First-principles data

MnZnS2 (P3m1, no. 156) by DFT (PBEsol) (remark: not the ground state) -> maximum local spin moment 4.165 μB
rutile-type VF2, neutral H interstitial, biaxial ε∥ = +0.5% on (001), 24 atoms/cell by DFT (PBEsol) (remark: doubtful) -> maximum local spin moment 2.672 μB
MnS (R-3m, no. 166) by r2SCAN+rVV10 -> maximum local spin moment 4.332 μB; vs observed: MnS (α, Fm-3m): ordered moment = 5 μB (for Mn, low temperature, neutron diffraction)
cubic Co3O4 by DFT (PBEsol) (remark: not the ground state) -> maximum local spin moment 2.278 μB; vs observed: ordered moment = 3.26 μB (spinel, powder, for Co, 4.2 K, neutron diffraction)